DFT results

## ErPdAs (erbium palladium arsenide) (F-43m, #216)
PET-OMat-S (machine-learned potential) results
VRH shear modulus G: 39.34 GPa
E_Hill: 104.1 GPa
c11: 134.7 GPa
c12: 79.42 GPa
c44: 49.86 GPa
Voigt-Reuss-Hill Poisson ratio ν_VRH: 0.323

## Fe3As (iron arsenide) (Pm-3n, #223)
PBEsol results
unit-cell parameter a: 4.535 Å
density: 8.636 g cm⁻³
mean nearest-neighbour distance: 2.334 Å

## PdS (P63/mmc)
PBEsol results
c44: 3.09 GPa

## Mn5AlSi4 (P4/mmm)
OFR2 results
N(E) within ~0.2 eV of EF: 0.492 states/eV per atom
largest atomic spin magnetic moment: 2.304 μ_B

## SbTeSe4 (C2/c, #15)
r2SCAN+D3(BJ) results
N(E) within ~0.4 eV of EF: 0.353 states/eV per atom

## Ta2W9Mo (P-3m1), +0.8% biaxial strain in the (11-20) plane
PBEsol results
atomic volume: 16.1 Å³/atom

## La4NiO8 (Cmmm), +1.5% shear strain between [010] and [001]
PBEsol results
theoretical lowest direct bandgap: 0.913 eV

## KRb5Ag2Br4 (C2/m), -0.75% uniaxial strain along [100]
PBEsol results
conduction-band effective mass: 0.67 m_e

## LaCu5 (F-43m)
PET-OMAD-S (machine-learned potential) results
B0: 105 GPa

## Hf2NbNi4Ge4 (hafnium niobium nickel germanide) (Immm, #71)
HISS results
theoretical energy band gap: 0.00 eV

## Ga2AlSbSe3 (Cm, #8)
r2SCAN results
E_form: -0.61 eV/atom

## Co-Ni-Cu compound Co4NiCu (P-6, #174)
PBEsol results
lowest zone-centre optic mode frequency (negative when imaginary): 152.3 cm⁻¹

## HfZrV4Mo2C6 (Pm), on the lattice of HfZrTa4Mo2C6
HSE06 results
theoretical energy band gap: 0.00 eV

## HfSn2TiS8 (hafnium tin titanium sulfide) (C2/m, #12)
r2SCAN results
remark: doubtful
hole conductivity effective mass (directional harmonic mean): 0.405 m_e

## CuMoO4 (P4/nbm)
PET-OMat-S (machine-learned potential) results
remark: without LO-TO splitting
top zone-centre optical mode: 742 cm⁻¹

## CaIn2As2 (calcium indium arsenide) (P63/mmc, #194)
LAK results
theoretical lowest direct bandgap: 0.739 eV

## Ca3HfSnO7 (calcium hafnium tin oxide) (I4mm, #107)
HSE06 results
theoretical lowest direct bandgap: 5.199 eV

## C10H10F6ClN2P (C2/m, #12)
HSE06+D3 results
remark: doubtful: the cell may not be fully relaxed
theoretical lowest direct bandgap: 5.490 eV

## Co-Pt-Ni compound CoPtNi4 (Pm, #6)
EAM (force field) results
VRH shear modulus G: 71.10 GPa
E_Hill: 189.9 GPa
Voigt-Reuss-Hill Poisson ratio ν_VRH: 0.335
speed of sound (longitudinal, polycrystalline): 4.904 km s⁻¹
polycrystalline transverse sound velocity: 2.441 km s⁻¹
Debye temperature from elastic wave velocities: 363.0 K

## TlFeH6 (thallium iron hydride) (R-3, #148)
r2SCAN results
remark: not the ground state
E_form: 0.50 eV/atom

## MgCdSn4O6 (magnesium cadmium tin oxide) (Pm, #6), (001)-plane biaxial strain: -2%
MACE-MPA-0+D3(BJ) (machine-learned potential) results
strain energy per atom: 0.763 meV/atom
average in-plane stress (tensile positive): 0.012 GPa

## CoAu4Cu5 (P3m1)
PET-OMat-S (machine-learned potential) results
B0: 136 GPa

## Ni-Co-Au-In compound Ni4Co2AuIn3 (Pm, #6), (001)-plane biaxial strain: +1.5%
HSE06 results
remark: doubtful
atomic volume: 16.4 Å³/atom

## SrCu2GeTe4 (I-42m, #121)
PBEsol+D3 results
remark: doubtful: it includes the strain energy of another functional's geometry
E_form: -0.34 eV/atom

## La-Y-Zn-Ga compound LaYZn2Ga2 (P-3m1, #164)
optB88-vdW results
N(E) within ~0.2 eV of EF: 0.524 states/eV per atom

## GaSbAl4N2P4 (Cm, #8)
r2SCAN results
E_form: -0.55 eV/atom

## BaSrPt2O6 (barium strontium platinum oxide) (P3m1, #156)
MS2 results
theoretical lowest direct bandgap: 2.364 eV

## Mg3Be2Se4Te (R3m, #160)
HSE06 results
theoretical lowest direct bandgap: 2.037 eV
hole conductivity effective mass (directional harmonic mean): 0.459 m_e

## chalcopyrite ZnSnAs2, (001) plane strained biaxially by +1.5%, remaining dimensions unchanged
r2SCAN results
remark: doubtful: the gap is so narrow that the bands may be crossed or inverted
theoretical lowest direct bandgap: 0.135 eV
experiment: unstrained ZnSnAs2 (I-42d): band gap 0.7 eV (polycrystal, thermal gap from Arrhenius slope of high-temperature conductivity)

## Mg3SSe2 (P3m1, #156)
PBEsol results
E_form: -1.27 eV/atom

## Au3In (Pmmn)
PBEsol results
atomic volume: 17.9 Å³/atom
experiment: volume 17.98 Å³/atom (diffraction)

## CsNa2TaTeSe3 (Cm)
HSE06 results
density: 4.267 g cm⁻³
mean nearest-neighbour distance: 2.714 Å
unit-cell parameter a: 9.460 Å
unit cell dimension b: 10.54 Å
cell parameter along the c axis: 7.218 Å
β angle of the conventional unit cell: 128.4 deg